Simulation summary

chalcostibite CuSbS2, uniaxial strain ∥ [100]: +3.6% by DFT-PBEsol => average volume per atom 20.4 A^3/atom; vs experiment: unstrained CuSbS2 (Pnma): volume = 20.70 Å³/atom (diffraction)
Zr6Ni2ON (space group #12) by DFT-HSE06 => average volume per atom 16.0 A^3/atom
Y2SiS (space group #166) by DFT-PBEsol => average volume per atom 22.3 A^3/atom
Al3BNP3 (space group Cm), at 6 GPa by MACE-MPA-0 (machine-learned potential) => average volume per atom 14.8 A^3/atom
γ-Ge3N4 by DFT-r2SCAN => average volume per atom 9.9 A^3/atom
Mg2Y3In (space group P-3m1) by DFT (LDA) => average volume per atom 25.0 A^3/atom
CoAsTe (space group #31) by DFT-PBEsol => average volume per atom 17.9 A^3/atom
La4Al4SeS (space group #12) by DFT-HSE06 => average volume per atom 26.0 A^3/atom